{"formula": "TaWV2S8", "sg": "P-6m2", "case": "N substituting for S (site 4 of 4), 1 in 24", "xc": "rVV10", "substitution energy [eV]": 1.7}
{"formula": "IrB", "sg": "Cmcm", "xc": "DFT-HSE06", "D(E) averaged from about 0.2 eV below to about 0.2 eV above E_F [states/eV per atom]": 0.078}
{"formula": "Al2NP", "sg": "Cm", "case": "(0 1 0) slab, 8.7 Å slab", "xc": "DFT-r2SCAN", "E_surf [J/m^2]": 1.0}
{"formula": "Cu7Zn2", "case": "slab cut parallel to the (10-10) plane, ca. 12 Å thick, outermost copper exchanged for gold", "xc": "rev-vdW-DF2", "D(E) averaged from about 0.2 eV below to about 0.2 eV above E_F [states/eV per atom]": 0.351}
{"formula": "Sr2HfBiO6", "sg": "P21/c", "case": "(0 1 0) slab, 11.9 Å slab", "xc": "MACE-MPA-0 (machine-learned potential)", "E_surf [J/m^2]": 0.8}
{"formula": "CsHSe", "sg": "P21/m", "case": "(1 1 0) slab, 10.8 Å slab", "xc": "MACE-MPA-0 (machine-learned potential)", "E_surf [J/m^2]": 0.1}
{"formula": "Fr2ThI6", "sg": "P-3m1", "case": "(10-10) slab, 14.5 Å slab", "xc": "HISS", "remark": "doubtful: it includes the strain energy of another functional's geometry", "E_surf [J/m^2]": 0.1}
{"formula": "VFe4AlSi2", "sg": "R-3m", "case": "Ta_V, sublattice concentration 1/4", "xc": "DFT-r2SCAN", "a-axis lattice constant [Å]": 3.943, "unit-cell parameter c [Å]": 19.36, "mean dopant–neighbour distance over the 8 closest atoms [Å]": 2.448, "change in cell volume per atom [%]": 1.671}
{"formula": "AsSe", "sg": "Fm-3m", "xc": "PET-OMat-S (machine-learned potential)", "volume [Å³/atom]": 22, "lab value": "AsSe (P21/c): volume 26.63 Å³/atom (diffraction)"}
{"formula": "AlB2-type MgB2", "sg": "P6/mmm", "case": "Y substituting for Mg, 1 in 8", "xc": "PET-OMAD-S (machine-learned potential)", "substitution energy [eV]": -1.1}
{"formula": "Fe3Si4", "sg": "C2/m", "xc": "DFT-r2SCAN", "magnetic moment [μB/atom]": 0.7}
{"formula": "SrGaAlSe4", "sg": "P4/nbm", "case": "(1 0 1) slab, 9.6 Å slab", "xc": "DFT-HSE06", "average nearest-neighbor distance [Å]": 2.450, "slab thickness d between the centres of the outermost atoms [Å]": 8.987, "minimum interatomic distance [Å]": 2.235}
{"formula": "ZrTa2", "sg": "P63/mmc", "case": "(10-10) surface, 4.8 Å film", "xc": "r²SCAN+D3(BJ)", "D(E) averaged from about 0.2 eV below to about 0.2 eV above E_F [states/eV per atom]": 1.190}
{"formula": "PuCoAl", "sg": "P-62m", "xc": "DFT (LDA)", "remark": "doubtful", "D(E) averaged from about 0.4 eV below to about 0.4 eV above E_F [states/eV per atom]": 2.178, "spin polarisation in the vicinity of the Fermi level [%]": 65.86, "maximum site-projected spin moment [Bohr magnetons]": 4.396}
{"formula": "CoCu3Sn6", "sg": "P21/c", "xc": "r²SCAN+rVV10", "theoretical E_gap [eV]": 0.0}
{"formula": "Fe2Co3Ge", "sg": "P-3m1", "case": "neutral Ge vacancy, 36-atom cell", "xc": "DFT-r2SCAN", "remark": "doubtful", "D(E) averaged from about 0.4 eV below to about 0.4 eV above E_F [states/eV per atom]": 0.329, "spin polarisation in the vicinity of the Fermi level [%]": 1.84, "net magnetic moment of the simulation cell (spin only) [Bohr magnetons]": 62.41}